Computed values

Task: estimate the PBEsol result for ordered Hf0.25Ti0.75O2 in Amm2 (remark: doubtful).
Answer: cell length c 11.29 Å

Task: estimate the PBEsol result for ordered TiSi0.5Ge0.5 in Pmmm.
Answer: a 3.630 Å, b-axis length 3.770 Å and cell length c 4.349 Å

Q: What does PBEsol give for the (11-20) surface of Ca3S2Se in P-6m2 (6.0 Å thick film)?
A: The electron affinity is 2.5 eV.

Q: What does PBE+D3(BJ) give for a 2D sheet of Sn3ZnO4 in Amm2 (2-layer-thick film) (remark: doubtful)?
A: The E_vac − E_VBM is 4.8 eV.

Q: What does PBEsol give for SiO2 in P21?
A: The mean atomic volume is 15 Å³ per atom.
Experimentally, SiO2 (P3221) has a volume of 12.54 Å³/atom (diffraction).

Task: estimate the PBEsol result for a neutral O vacancy (next to 1 Ge and 2 Sn) in Sn2GeSiO8 in Cmmm (24-atom cell, from the pure elements).
Answer: defect formation enthalpy ΔH_f 3.9 eV

Q: What does PBEsol give for the (11-20) surface of hexagonal close-packed Zr (6.5 Å thick film) (remark: doubtful)?
A: The density of states N(E) averaged over approximately E_F ± 0.2 eV is 1.256 states/eV per atom.

Q: What does PET-OMAD-S+D3(BJ) (machine-learned potential) give for Mg4CdS5 in I-4m2?
A: The stiffness matrix element C44 is 24.38 GPa, the ν_H is 0.378, the longitudinal acoustic velocity (polycrystalline average) is 5.452 km s⁻¹, the transverse sound velocity v_t of the polycrystalline aggregate is 2.414 km s⁻¹ and the elastic Debye temperature θ_D is 288.3 K.

Q: What does PBE give for the (10-10) surface of InScS3 in P63/mmc (10.8 Å thick film)?
A: The mean distance to the closest neighbouring atom is 2.522 Å, the separation of the film's two opposite outermost atomic planes is 9.472 Å and the smallest interatomic separation is 2.385 Å.

Task: estimate the LAK result for a neutral K monovacancy (V_K) in elpasolite (K2NaAlF6) (40-atom host supercell, chemical potentials taken from the elemental phases) (remark: doubtful: it includes the strain energy of another functional's geometry).
Answer: defect formation enthalpy ΔH_f 7.6 eV

Q: What does PBEsol give for ordered Sn0.5Ge1.5Pb in I-4m2 (remark: doubtful)?
A: The density of states N(E) averaged over approximately E_F ± 0.4 eV is 0.159 states/eV per atom.

Task: estimate the PBE result for the (11-20) surface of Hg2ZnS2Se in P3m1 (10.4 Å thick film).
Answer: calculated electronic band gap 0.8 eV

Q: What does PBE+D3(BJ) give for the (11-20) surface of ordered Cd0.5Zn0.5Se in R3m (8.1 Å thick film) (remark: doubtful: it includes the strain energy of another functional's geometry)?
A: The surface energy per unit area is 0.5 J/m^2.

Q: What does PET-MAD-S 1.6 (machine-learned potential) give for AlInGa4As6 in C222?
A: The incompressibility is 62 GPa.

Task: estimate the PW91 result for ordered PbSi0.5Ge0.5O4 in Pm.
Answer: CBM effective mass 0.28 mₑ

Q: What does PBE give for Ge4Bi3SbTe10 in Pm?
A: The directional harmonic mean hole mass ⟨1/m_h*⟩⁻¹ is 0.390 mₑ and the Ge2Sb2Te5–Ge2Bi2Te5 mixing energy (Cm endmembers as reference) is 0.074 meV/atom.

Task: estimate the vdW-DF2 result for a neutral Mo monovacancy (V_Mo) in ordered W0.5Mo0.5S2 in P-6m2 (supercell size: 24 atoms) (remark: doubtful: the moment doesn't fit the electron count, so bands are partly filled on this k-mesh).
Answer: M_tot per cell 1.842 μB and maximum atom-resolved spin moment 0.261 μB

Q: What does PBEsol give for the (10-10) surface of TiPdGe in P-62m (7.6 Å thick film)?
A: The surface energy per unit area is 1.8 J/m^2.

Task: estimate the PBE+D3(BJ) result for HfNBr in Pmmn.
Answer: calculated direct gap E_g,dir 2.110 eV

Q: What does LDA give for the (100) surface of Ca2Au2Pb in P4/mbm (11.7 Å film)?
A: The workfunction is 3.2 eV.

Task: estimate the PBEsol result for ordered CuIn0.5Ga0.5Se2 in I-42m.
Answer: incompressibility 67 GPa

Task: estimate the PBE result for Lu substituting for Sc in C15 ScIr2 in Fd-3m (1 in 8).
Answer: a 7.419 Å, average bond length at the dopant site (16 nearest neighbors) 3.129 Å and volume change per atom 0.541 %

Task: estimate the LDA (VWN) result for IrTe2 in C2/m.
Answer: density of states N(E) averaged over approximately E_F ± 0.4 eV 0.283 states/eV per atom

Q: What does LDA give for Ga substituting for Hg in LaHg in P4/mmm (under +3% of biaxial strain in the (001) plane, 1 in 16)?
A: The density of states N(E) averaged over approximately E_F ± 0.4 eV is 1.057 states/eV per atom.